DFT results

Task: estimate the DFT (PBEsol) result for cubic NaSrHgBi (F-43m).
Answer: formation energy per atom -0.6 eV/atom

Q: What does r2SCAN meta-GGA give for orthorhombic ordered Ta0.5Nb0.5N (Pmma) (superlattice, 1/1 stacking)?
A: The formation energy per atom is -1.3 eV/atom.

Task: estimate the DFT (PBEsol) result for monoclinic Hf2ZrTiSi4 (Pm).
Answer: formation energy per atom -0.9 eV/atom

Task: estimate the vdW-DF-cx result for monoclinic Y4N (C2/c) (remark: doubtful: it includes the strain energy of another functional's geometry).
Answer: formation energy per atom -0.6 eV/atom

Q: What does DFT (PBEsol) give for Sr2AlInBi4 (Pmma) (2 + 2 superlattice)?
A: The formation energy per atom is -0.4 eV/atom.

Task: estimate the MACE-MPA-0 (machine-learned potential) result for rhombohedral CuSiAsS (R3m).
Answer: formation energy per atom -0.3 eV/atom

Task: estimate the r2SCAN meta-GGA result for D022 niobium trialuminide.
Answer: formation energy per atom -0.5 eV/atom

Q: What does DFT (PBEsol) give for rhombohedral Ta3Ti3Ge2 (R-3) (superlattice, 2/2 stacking)?
A: The formation energy per atom is -0.3 eV/atom.

Q: What does r2SCAN+SOC give for monoclinic SrCaAu2Zn2 (P2_1/c) (superlattice, 2/2 stacking) (remark: doubtful: it includes the strain energy of another functional's geometry)?
A: The formation energy per atom is -0.6 eV/atom.

Q: What does DFT (PBEsol) give for Cr4In (I4/m) (remark: not the ground state; doubtful)?
A: The formation energy per atom is 0.3 eV/atom.

Task: estimate the RPA@r2SCAN result for cubic Sr2Rh (Fm-3m).
Answer: formation energy per atom -0.1 eV/atom

Q: What does BEEF-vdW give for CdI2-type zirconium ditelluride?
A: The formation energy per atom is -0.9 eV/atom.
Experiment gives it a formation enthalpy of -294.1 kJ/mol (powder, 298.15 K, fluorine combustion calorimetry).

Q: What does HSE06 hybrid DFT give for orthorhombic LiPdAu (Imma) (superlattice, 1/1 stacking) (remark: doubtful: it includes the strain energy of another functional's geometry)?
A: The formation energy per atom is -0.4 eV/atom.

Q: What does HSE06 hybrid DFT give for Cs2NiRhS4 (P2/c) (2 + 2 superlattice)?
A: The formation energy per atom is -0.7 eV/atom.

Task: estimate the DFT (PBEsol) result for trigonal Zr6CN2 (P-31m).
Answer: formation energy per atom -1.1 eV/atom

Task: estimate the vdW-DF-C09 result for monoclinic HfZrTiN (Cm) (superlattice, 1/1 stacking) (remark: doubtful: it includes the strain energy of another functional's geometry).
Answer: formation energy per atom -1.1 eV/atom

Task: estimate the MACE-MPA-0 (machine-learned potential) result for orthorhombic NiPtAl4 (Pmmn) (superlattice, 2/2 stacking).
Answer: formation energy per atom -0.7 eV/atom

Task: estimate the revTPSS result for C15 NbCr2 (Fd-3m).
Answer: formation energy per atom 0.0 eV/atom
Experiment gives it a formation enthalpy of -20.9 kJ/mol (cubic, 298 K).

Q: What does PET-OMat-S (machine-learned potential) give for orthorhombic YZrCo2Al (Imm2)?
A: The formation energy per atom is -0.4 eV/atom.

Q: What does DFT (PBEsol) give for orthorhombic RuBi (Pnma)?
A: The formation energy per atom is 0.3 eV/atom.

Task: estimate the PET-OMat-S (machine-learned potential) result for monoclinic Cu4Ge2TeSSe4 (Cm) (superlattice, 2/2 stacking).
Answer: formation energy per atom -0.2 eV/atom

Task: estimate the HSE06 hybrid DFT result for orthorhombic HfFeZn2Ag2 (Imm2) (superlattice, 1/1 stacking).
Answer: formation energy per atom 0.1 eV/atom

Task: estimate the PET-MAD-S 1.6 (machine-learned potential) result for monoclinic Rb4ZnCdPbSn (Cm).
Answer: formation energy per atom -0.2 eV/atom

Task: estimate the DFT-LDA result for trigonal ordered Ta0.5Nb0.5Te2 (P3m1) (superlattice, 2/2 stacking) (remark: doubtful: it includes the strain energy of another functional's geometry).
Answer: formation energy per atom -0.4 eV/atom

Task: estimate the DFT (PBEsol) result for tetragonal yttrium platinum borocarbide (YPt2B2C) (I4/mmm).
Answer: formation energy per atom -0.7 eV/atom

Task: estimate the MACE-MPA-0+D3(BJ) (machine-learned potential) result for tetragonal RbAgCdSe2 (I-4m2).
Answer: formation energy per atom -0.7 eV/atom

Task: estimate the r2SCAN meta-GGA result for hexagonal scandium monotelluride (ScTe) (P6_3/mmc).
Answer: formation energy per atom -1.3 eV/atom

Q: What does DFT-LDA give for chalcopyrite MgSiSb2 (remark: doubtful: it includes the strain energy of another functional's geometry)?
A: The formation energy per atom is 0.0 eV/atom.

Q: What does OFR2 give for tetragonal TiPtPdAu (I-4m2) (remark: doubtful: it includes the strain energy of another functional's geometry)?
A: The formation energy per atom is -0.7 eV/atom.

Task: estimate the HSE06 hybrid DFT result for monoclinic CsKCAs2 (C2/m) (superlattice, 2/2 stacking).
Answer: formation energy per atom 0.0 eV/atom

Task: estimate the SevenNet-l3i5 (machine-learned potential) result for tetragonal Fe3CoAl2In2 (P4mm) (superlattice, 2/2 stacking).
Answer: formation energy per atom -0.1 eV/atom

Task: estimate the r2SCAN meta-GGA result for monoclinic RbScSeS (Pc) (superlattice, 2/2 stacking).
Answer: formation energy per atom -1.9 eV/atom